[r²SCANh] potassium metasilicate [P2_1/c]: calculated band gap = 5.4 eV
[PBE0] Dy4GaSbS9 [Aea2] (remark: 4f levels left out): calculated band gap = 3.8 eV [measured: band gap = 2.58 eV (orthorhombic)]
[DFT-PBEsol] K3SmGa3B12S12I [P6_322]: lattice constant a = 12.936 Å, lattice constant c = 9.159 Å [measured: a = 12.921, c = 9.318 Å (293 K, diffraction)]
[rVV10] Rb2In2(Te4O10)(TeO3)2 [P-1]: volume = 18 Å³/atom [measured: volume = 17.27 Å³/atom (298 K, diffraction)]
[r²SCAN+rVV10] delta-TaN [Fm-3m]: lattice constant a = 4.387 Å [measured: a = 4.33 Å (cubic)]
[optB88-vdW] neodymium hexaboride [Pm-3m] (remark: 4f levels left out): calculated band gap = 0.0 eV
[DFT-HSE06] NdScO3 [Pnma] (remark: 4f levels left out): calculated band gap = 6.2 eV [measured: NdScO3 (Pnma): band gap = 5.52 eV (film, ellipsometry)]
[BEEF-vdW] antifluorite magnesium germanide: isotropic shear modulus = 42.8 GPa, isotropic Young's modulus = 99.8 GPa, isotropic Poisson's ratio = 0.166, elastic constant C11 = 107 GPa, elastic constant C12 = 21.3 GPa, elastic constant C13 = 21.3 GPa [measured: shear modulus = 46.9 GPa (single crystal, isotropic average of measured single-crystal elastic constants), C11 = 117.9 GPa (sound velocities), C12 = 23 GPa (single crystal, 298 K, adiabatic)]
[B3LYP] stannite-type copper zinc germanium selenide: formation energy = -0.5 eV/atom
[DFT-PBE] dicalcium ferrite [Pnma]: spin moment of Fe = 3.48 μB [measured: ordered moment = 4.5 μB (for Fe, 4.2 K)]
[revPBE+D3] melonite (nickel ditelluride) (remark: D3 may have made this false): lattice constant a = 3.823 Å, lattice constant c = 5.019 Å [measured: a = 3.861, c = 5.297 Å (CdI2 type)]
[PBE+D3] cerium monosilicide [Pnma]: volume = 22 Å³/atom [measured: volume = 24.42 Å³/atom (diffraction)]